| Compound | Symmetry | Case | Theory | Remark | Volume [Å³/atom] | measured |
|---|---|---|---|---|---|---|
| CsKAuP | P2_1/m, monoclinic | - | r2SCAN+D3(BJ)-ATM | - | 31.0 | - |
| YAsTe | P4/nmm | at 3 GPa | PET-OMat-S (machine-learned potential) | - | 24.2 | - |
| Ti2TaPb | P4/mmm, tetragonal | - | DFT (r2SCAN) | - | 18.7 | - |
| Si | Ia-3, cubic | under an applied pressure of 3 GPa | PET-MAD-S 1.6 (machine-learned potential) | - | 17.8 | Si (Ia-3) at ambient pressure: volume 18.26 Å³/atom (diffraction) |
| In3AlP2Sb2 | P3m1, trigonal | - | MACE-MPA-0 (machine-learned potential) | - | 29.6 | - |
| H | Pa-3 | at 4 GPa | PET-OMAD-S+D3(BJ) (machine-learned potential) | - | 5.7 | - |
| NiAu | P4/nmm, tetragonal | - | EAM (force field) | doubtful: it relaxed to a cell whose proportions differ from the given one's by over 8% | 14.0 | - |
| ScAuO2 | P6_3/mmc, hexagonal | biaxial ε∥ = -1%, (0001) plane | PET-OMat-S (machine-learned potential) | - | 14.0 | - |
| AlB2P2Sb | P3m1 | - | MS0 | - | 16.8 | - |
| InAlB2SbP3 | Pmm2, orthorhombic | - | DFT (r2SCAN) | - | 18.6 | - |
| Ru2CoAl4 | R-3m, rhombohedral | - | hybrid DFT (HSE06) | - | 14.0 | - |
| Na2ThAs2 | P-3m1, trigonal | biaxial ε∥ = +1.2%, (11-20) plane | DFT (r2SCAN) | - | 26.8 | - |
| Mg3Y6Cu2Ni | Cmmm, orthorhombic | biaxial ε∥ = -0.5%, (010) plane | DFT-PBEsol | - | 23.1 | - |
| MoSi2C3 | P6_3mc, hexagonal | - | hybrid DFT (HSE06) | - | 11.1 | - |
| Sb2N4SeS3 | Cm | - | HSE06+D3(BJ) | - | 22.8 | - |
| InPS3Se | P1, triclinic | +3% axial strain in the [001] direction | PET-OMAD-S+D3(BJ) (machine-learned potential) | - | 23.2 | - |
| SrZnGa | P63/mmc | - | vdW-DF3-opt1 | - | 23.7 | - |
| CdCo2P2 | I4/mmm, tetragonal | biaxial ε∥ = +0.75%, (100) plane | MACE-MPA-0 (machine-learned potential) | - | 13.6 | - |
| InSb | I4/m, tetragonal | - | HISS | - | 27.5 | InSb (F-43m): volume 33.98 Å³/atom (diffraction) |
| Lu2S2Se | Immm, orthorhombic | - | DFT (r2SCAN) | - | 25.6 | - |
| W3MoS4Te4 | P3m1, trigonal | biaxial ε∥ = -1%, (0001) plane | rVV10 | - | 22.0 | - |
| Zn2SnSiSb4 | I-4, tetragonal | - | PET-MAD-S 1.6 (machine-learned potential) | - | 29.4 | - |
| LiAgIn2Se3S | P1, triclinic | - | DFT (r2SCAN) | - | 26.3 | - |
| Co3Al | Fm-3m, cubic | - | AM05 | - | 10.9 | - |
| SnHf2SiO8 | Cmmm, orthorhombic | - | DFT (r2SCAN) | - | 11.1 | - |
| Ta2AlC MAX phase | - | - | OFR2 | - | 14.2 | - |
| In4GaAs4Sb | I-4m2, tetragonal | - | DFT-PBEsol | - | 28.2 | - |
| InB2P2Sb | P3m1, trigonal | - | DFT-PBEsol | - | 17.9 | - |
| Cu2MnSnSSe3 | Cm, monoclinic | - | hybrid DFT (HSE06) | - | 23.3 | - |
| Ba3PtAu2Sb3 | R32, rhombohedral | - | DFT-PBEsol | - | 29.8 | - |
| Zr2TaNbGe2 | P-4m2, tetragonal | - | rev-vdW-DF2 | - | 18.7 | - |
| Ag2ZnSiO4 | Pc, monoclinic | -1% axial strain in the [001] direction | r2SCAN+D3(BJ)-ATM | - | 12.8 | unstrained Ag2ZnSiO4 (Pc): volume 12.98 Å³/atom (diffraction) |